Simulation summary

Calculations on rhombohedral GaInY2O6 (space group R3) with MACE-MPA-0 (machine-learned potential) yield a formation energy of -2.71 eV/atom. With PBE+D3(BJ), we obtain for tetragonal Cu4SeTe3 (space group P4mm) a formation energy of -0.03 eV/atom. When MgO (NaCl type, Fm-3m) is measured, the formation enthalpy is -601.7 kJ/mol (298 K). With PBE+D3(BJ), we obtain for wurtzite MgO (space group P63mc) a formation energy of -2.59 eV/atom. With AM05, we obtain for rhombohedral Nb8C5 (space group R-3m) (remark: doubtful: it includes the strain energy of another functional's geometry) a formation energy of -0.60 eV/atom. With vdW-DF-C09, we obtain for tetragonal tungsten trisulphide (space group P4/nmm) (remark: doubtful: it includes the strain energy of another functional's geometry) a formation energy of -0.25 eV/atom. With DFT-LDA, we obtain for tetragonal Ru2LaKO6 (space group I-42m) (remark: doubtful: it includes the strain energy of another functional's geometry) a formation energy of -2.02 eV/atom. Calculations on hexagonal ZnCo2La (space group P6_3/mmc) with DFT (PBE) yield a formation energy of -0.12 eV/atom. With DFT (PBE), we obtain for trigonal GeSSe (space group P3m1) (remark: doubtful: it includes the strain energy of another functional's geometry) a formation energy of -0.13 eV/atom. With rSCAN, we obtain for CaMgF4 (space group P4/mmm) (remark: doubtful: it includes the strain energy of another functional's geometry) a formation energy of -3.92 eV/atom. Measurements on Cu3Au (Pm-3m) find a formation enthalpy of -28.45 kJ/mol (quoted from Orr). Calculations on auricupride (Cu3Au) with MACE-MPA-0 (machine-learned potential) yield a formation energy of -0.03 eV/atom. With DFT (PBEsol), we obtain for monoclinic NbHfN2 (space group C2/m) a formation energy of -1.63 eV/atom. With DFT-LDA, we obtain for rhombohedral InScN2 (space group R-3m) (remark: doubtful: it includes the strain energy of another functional's geometry) a formation energy of -1.12 eV/atom. With RPBE, we obtain for tetragonal NbVC2 (space group P4/mmm) a formation energy of -0.49 eV/atom. Calculations on Ba2CaAs2 (space group Cmc21) with revPBE (remark: doubtful: it includes the strain energy of another functional's geometry) yield a formation energy of -1.24 eV/atom. With r2SCAN meta-GGA, we obtain for tetragonal NiCuSrAs2 (space group I-4m2) a formation energy of -0.66 eV/atom. Calculations on orthorhombic WTa3Se8 (space group Cmmm) with DFT (PBEsol) yield a formation energy of -0.48 eV/atom. With vdW-DF-cx, we obtain for tetragonal PbTiBa2O6 (space group P4/mmm) a formation energy of -2.66 eV/atom. Calculations on TaRuCo2 (space group P4/mmm) with SCAN (remark: doubtful: it includes the strain energy of another functional's geometry) yield a formation energy of -0.13 eV/atom. With revPBE, we obtain for NiCdGe8 (space group C222) a formation energy of 0.18 eV/atom. Calculations on orthorhombic Zr2BaSrO6 (space group Pmm2) with DFT (PBEsol) yield a formation energy of -3.38 eV/atom. With PET-MAD-S 1.6 (machine-learned potential), we obtain for orthorhombic V2Ti3ZrN6 (space group Pmm2) a formation energy of -1.68 eV/atom. With PET-OMat-S (machine-learned potential), we obtain for trigonal Al2GaIn3N6 (space group P3m1) a formation energy of -0.45 eV/atom. Experimentally, YTaO4 (M' monoclinic, P2/c) has a formation enthalpy of -2067 kJ/mol (powder, 298 K, oxide melt solution calorimetry with literature oxide enthalpies). With AM05, we obtain for tetragonal yttrium tantalate (space group P-4m2) (remark: doubtful: it includes the strain energy of another functional's geometry) a formation energy of -3.11 eV/atom. With DFT (PBEsol), we obtain for orthorhombic NbHf3N4 (space group Cmmm) (remark: doubtful) a formation energy of -1.71 eV/atom. Experimentally, In2Se3 (hexagonal) has a formation enthalpy of -326 kJ/mol, or -0.676 eV/atom. Calculations on 3R beta-diindium triselenide with PBE+D3(BJ) yield a formation energy of -0.49 eV/atom. Calculations on rhombohedral Ge3Sn3N8 (space group R3) with PET-OMat-S (machine-learned potential) yield a formation energy of 0.18 eV/atom. Calculations on Y2Re4SiGeC2 (space group Amm2) with DFT (PBEsol) yield a formation energy of -0.40 eV/atom. As measured, InP (F-43m) has a formation enthalpy of -88.7 kJ/mol (298 K). Calculations on wurtzite indium(III) phosphide with DFT-LDA yield a formation energy of -0.21 eV/atom. Calculations on monoclinic Bi3Nb2Ta (space group Cm) with r2SCAN meta-GGA yield a formation energy of 0.35 eV/atom. With r2SCAN meta-GGA, we obtain for hexagonal RuZr3N4 (space group P-6m2) a formation energy of -1.13 eV/atom. Calculations on a sheet of Re2S3Se with PET-OMat-S (machine-learned potential) yield a formation energy of -0.34 eV/atom. Calculations on B32 ZnLi with SevenNet-l3i5 (machine-learned potential) yield a formation energy of -0.22 eV/atom.